Calculated properties

Hf2ZrSnO8 (space group I-42m) / B3LYP / calculated E$_{g}$: 5.51 eV
H4FeMnO4 (space group P2/m), sheet, 2 layers / HSE06 (remark: not the ground state) / calculated E$_{g}$: 1.82 eV
α-Ta$_{2}$C(10$\bar{1}$0) surface, 13.4-Å-thick slab / rev-vdW-DF2 / calculated E$_{g}$: 0.00 eV; vs measured: bulk Ta2C (P-3m1): band gap = 0 eV (a metal, no gap)
trigonal Zn$_{4}$S$_{3}$Se(11$\bar{2}$0) surface (space group P3m1, trigonal), 7.7-Å-thick slab / HSE06 / calculated E$_{g}$: 3.66 eV
trigonal BaSb$_{2}$O$_{6}$ (space group P$\bar{3}$1m, trigonal) / r²SCAN / calculated E$_{g}$: 3.79 eV
orthorhombic CaIrS$_{2}$O (space group Cmcm, orthorhombic) / GGA-PBE / calculated E$_{g}$: 0.00 eV
orthorhombic SiGeO$_{4}$(100) surface (space group Cmmm, orthorhombic), 6.1-Å-thick slab / PBE0@PBE / calculated E$_{g}$: 5.55 eV
diamond (C), (110) surface, H-terminated 13.8 Å slab / HSE06@PBE / calculated E$_{g}$: 2.71 eV; vs measured: bulk C (diamond, Fd-3m): band gap = 5.47 eV
ScAl3N4 (space group P-43m) / r2SCANh / calculated E$_{g}$: 4.49 eV
rhombohedral ZnSnBr$_{6}$ (space group R3, rhombohedral) / PBE+D3 / calculated E$_{g}$: 1.61 eV
rhombohedral Y$_{2}$O$_{3}$(0001) surface (space group R$\bar{3}$c, rhombohedral), 7.6-Å-thick slab / PW91 / calculated E$_{g}$: 2.50 eV; vs measured: bulk Y2O3 (Ia-3): band gap = 5.6 eV (approximate)
MoSTe (space group R3m) / HSE06@PBE / calculated E$_{g}$: 0.88 eV
half-Heusler LiCdAs(110) surface, 6.7-Å-thick slab / GGA-PBEsol / calculated E$_{g}$: 0.53 eV
marcasite FeTe$_{2}$(001) surface (space group Pnnm, orthorhombic), 7.7-Å-thick slab / optB88-vdW / calculated E$_{g}$: 0.00 eV; vs measured: bulk FeTe2 (marcasite, Pnnm): band gap = 0.92 eV (polycrystal, thermal gap, from data above 600 K)
Bi2OSe2 (space group P4/nmm), (100) surface, 4.0 Å film / HSE06@PBE / calculated E$_{g}$: 1.87 eV
VCl$_{3}$, 2D sheet / RPBE / calculated E$_{g}$: 0.00 eV
Te, (0001) surface slab, thickness of about 14 Å, with substitution of the outermost Te by S / HSEsol / calculated E$_{g}$: 0.00 eV
rock salt LuS(001) surface, 15.9-Å-thick slab / GGA-PBE / calculated E$_{g}$: 0.00 eV
cubic BaSnO$_{3}$ / LAK / calculated E$_{g}$: 2.05 eV; vs measured: band gap = 2.95 eV (cubic perovskite, single crystal, optical transmission)
cubic Ti$_{4}$Co$_{3}$IrSb$_{4}$ (space group P$\bar{4}$3m, cubic) / r²SCAN / calculated E$_{g}$: 0.90 eV
rhombohedral Sn$_{4}$As$_{3}$(10$\bar{1}$1) surface (space group R$\bar{3}$m, rhombohedral), 3.6-Å-thick slab / GGA-PBE / calculated E$_{g}$: 0.00 eV; vs measured: bulk Sn4As3 (laitakarite type, R-3m): band gap = 0 eV (a metal, no gap)
Sb3Ga3Se6TeS2, sheet / GLLB-SC / calculated E$_{g}$: 0.82 eV
cubic Si$_{3}$Ge$_{5}$ (space group P$\bar{4}$3m, cubic) / WC / calculated E$_{g}$: 0.15 eV
tetragonal Fe$_{2}$CoNi(110) surface (space group P4/mmm, tetragonal), 4.1-Å-thick slab / WC / calculated E$_{g}$: 0.00 eV